* β-Si3N4 (P63/m), Pt substituting for Si, 1 in 18: HSE lattice parameter a 7.563 Å, cell length c 2.912 Å, ⟨dNN⟩ (dopant site, 4-fold coordination) 1.986 Å, volumetric strain based on volume per atom 1.282 %
* trigonal Ta2NbWS8 (No. 156), Se(S) (site 4 of 8), 1 in every 32 substituted: r2SCAN+rVV10 lattice parameter a 3.294 Å, cell length c 24.76 Å, ⟨dNN⟩ (dopant site, 3-fold coordination) 2.601 Å, volumetric strain based on volume per atom 0.562 %
* orthorhombic Ta2O5 (tantala) (No. 59), Cr(Ta), Cr doping level: 6.25%: HSE lattice parameter a 3.825 Å, b-axis length 12.88 Å, cell length c 3.877 Å, ⟨dNN⟩ (dopant site, 6-fold coordination) 1.873 Å, volumetric strain based on volume per atom -0.939 %
* trigonal MgCdZn2Se4 (No. 156): r²SCAN lattice parameter a 4.128 Å, cell length c 13.61 Å
* tetragonal NaCuC2 (No. 123): HSE lattice parameter a 3.781 Å, cell length c 4.956 Å, mass density 2.591 g/cc, ⟨dNN⟩ 1.770 Å, shortest interatomic distance d_min 1.239 Å [expt.: a = 3.766 Å (X-ray powder diffraction)]
* stishovite (SiO2) (P42/mnm), Ir substituting for Si, 1 in 16: HSE lattice parameter a 4.202 Å, cell length c 2.696 Å, ⟨dNN⟩ (dopant site, 6-fold coordination) 1.931 Å, volumetric strain based on volume per atom 2.360 %
* Li8IrO6 (R-3): r²SCAN lattice parameter a 5.387 Å, cell length c 14.91 Å [expt.: a = 5.415, c = 15.058 Å (Li8SnO6 type)]
* Pd3Pb2Se2 (R-3m), Sn substituting for Pb (6-fold site), 1 in 8: r²SCAN lattice parameter a 6.022 Å, cell length c 14.49 Å, ⟨dNN⟩ (dopant site, 6-fold coordination) 2.842 Å, volumetric strain based on volume per atom -0.461 %
* orthorhombic Sc3Ga2N5 (No. 71): HSE lattice parameter a 3.099 Å, b-axis length 4.442 Å, cell length c 15.41 Å, mass density 5.391 g/cc, ⟨dNN⟩ 2.162 Å, shortest interatomic distance d_min 2.142 Å
* TiTaCo3Cu (R3m), Hf substituting for Ti, 1 in 4: r²SCAN lattice parameter a 4.783 Å, cell length c 11.38 Å, ⟨dNN⟩ (dopant site, 16-fold coordination) 2.838 Å, volumetric strain based on volume per atom 1.316 %
* monoclinic Sn5Ge2Si5 (No. 6), Al(Si) (site 4 of 5), Al doping level: 20%: r²SCAN lattice parameter a 7.354 Å, b-axis length 4.115 Å, cell length c 10.62 Å, ⟨dNN⟩ (dopant site, 4-fold coordination) 2.605 Å, volumetric strain based on volume per atom 1.199 %
* trigonal Ir3Si2 (No. 164), Cu(Ir) (11-fold site), 1 in every 18 substituted: r²SCAN lattice parameter a 3.977 Å, cell length c 5.137 Å, ⟨dNN⟩ (dopant site, 11-fold coordination) 2.674 Å, volumetric strain based on volume per atom -0.171 %
* orthorhombic Pb2CdS3 (No. 44), P(S) (4-fold site), 1 in every 15 substituted: r²SCAN lattice parameter a 4.153 Å, b-axis length 17.18 Å, cell length c 4.198 Å, ⟨dNN⟩ (dopant site, 4-fold coordination) 2.734 Å, volumetric strain based on volume per atom -2.103 %
* L12-ordered Fe3Pt, Mg(Pt), 1 in every 8 substituted: r²SCAN lattice parameter a 3.744 Å, ⟨dNN⟩ (dopant site, 12-fold coordination) 2.655 Å, volumetric strain based on volume per atom 0.075 %
* triclinic In2SnS5 (No. 1): HSE lattice parameter a 6.390 Å, b-axis length 6.548 Å, cell length c 6.865 Å
* trigonal W3Se2Te4 (No. 156), N(Se) (site 2 of 2), 1 in every 8 substituted: r2SCAN+rVV10 lattice parameter a 3.434 Å, cell length c 21.50 Å, ⟨dNN⟩ (dopant site, 3-fold coordination) 2.015 Å, volumetric strain based on volume per atom -0.973 %
* orthorhombic SrHfO3 (strontium hafnate) (No. 63), Ca(Sr) (4-fold site), 1 in every 8 substituted: HSE lattice parameter a 8.113 Å, b-axis length 8.185 Å, cell length c 8.174 Å, ⟨dNN⟩ (dopant site, 4-fold coordination) 2.406 Å, volumetric strain based on volume per atom -0.800 %
* tetragonal NaAlSe2 (No. 122), Br(Se), 1 in every 16 substituted: HSE lattice parameter a 6.535 Å, cell length c 10.15 Å, ⟨dNN⟩ (dopant site, 2-fold coordination) 2.637 Å, volumetric strain based on volume per atom 2.327 %
* α-stannous oxide, Sb(Sn), Sb doping level: 6.25%: r2SCAN+D3(BJ) lattice parameter a 3.789 Å, cell length c 4.683 Å, ⟨dNN⟩ (dopant site, 4-fold coordination) 2.103 Å, volumetric strain based on volume per atom -2.355 %
* hexagonal Nb3Te4 (No. 176), Se(Te) (6-fold site), 1 in every 16 substituted: r²SCAN lattice parameter a 10.78 Å, cell length c 3.629 Å, ⟨dNN⟩ (dopant site, 6-fold coordination) 2.791 Å, volumetric strain based on volume per atom -1.515 %
* Sc4As3Te (P63/mmc), Pb substituting for As (site 1 of 2), 1 in 18: r²SCAN lattice parameter a 3.957 Å, cell length c 25.86 Å, ⟨dNN⟩ (dopant site, 6-fold coordination) 2.868 Å, volumetric strain based on volume per atom 1.214 %
* monoclinic Cs2GeSe3 (No. 12), Sb(Se) (site 1 of 3), 1 in every 18 substituted: HSE lattice parameter a 14.67 Å, b-axis length 7.562 Å, cell length c 10.67 Å, ⟨dNN⟩ (dopant site, 2-fold coordination) 2.634 Å, volumetric strain based on volume per atom 1.479 %
* orthorhombic Ag3PS4 (silver tetrathiophosphate) (No. 31), C(P), 1 in every 4 substituted: r²SCAN lattice parameter a 7.499 Å, b-axis length 6.844 Å, cell length c 6.491 Å, ⟨dNN⟩ (dopant site, 4-fold coordination) 1.845 Å, volumetric strain based on volume per atom -3.006 %
* spinel ZnGa2O4 (Fd-3m), Re substituting for Ga, 25% Re: r²SCAN lattice parameter a 8.451 Å, ⟨dNN⟩ (dopant site, 6-fold coordination) 2.076 Å, volumetric strain based on volume per atom 4.421 %
* hexagonal Zr5Sb3 (No. 193): r²SCAN lattice parameter a 8.486 Å, cell length c 5.786 Å [expt.: a = 8.405, c = 5.764 Å (hexagonal Mn5Si3-type, powder XRD Rietveld refinement)]
* Zn5S2Te3 (I-4m2): HSE lattice parameter a 4.163 Å, cell length c 28.98 Å, mass density 5.117 g/cc, ⟨dNN⟩ 2.518 Å, shortest interatomic distance d_min 2.409 Å
* Ba3CaRh2O9 (P-3m1), Ni substituting for Rh, 1 in 4: GGA-PBEsol lattice parameter a 5.721 Å, cell length c 7.088 Å, ⟨dNN⟩ (dopant site, 6-fold coordination) 1.912 Å, volumetric strain based on volume per atom -1.522 %
* K3YCl6 (R-3): HSE lattice parameter a 7.843 Å, cell length c 18.84 Å
* rhombohedral NaTl2BiI6 (No. 146), Se(I) (site 1 of 2), 1 in every 18 substituted: HSE lattice parameter a 8.366 Å, cell length c 21.77 Å, ⟨dNN⟩ (dopant site, 4-fold coordination) 3.032 Å, volumetric strain based on volume per atom -1.733 %
* rhombohedral Mo3Co3Al2 (No. 155): r²SCAN lattice parameter a 6.957 Å, cell length c 7.578 Å, mass density 8.135 g/cc, ⟨dNN⟩ 2.427 Å, shortest interatomic distance d_min 2.383 Å
* tetragonal FeCo2Pt (No. 99): GGA-PBEsol lattice parameter a 2.623 Å, cell length c 6.960 Å
* gurimite (barium orthovanadate), H(O) (5-fold site), 1 in every 16 substituted: HSE lattice parameter a 5.784 Å, cell length c 21.26 Å, average distance from the dopant site to its nearest neighbor 1.714 Å, volumetric strain based on volume per atom 0.165 %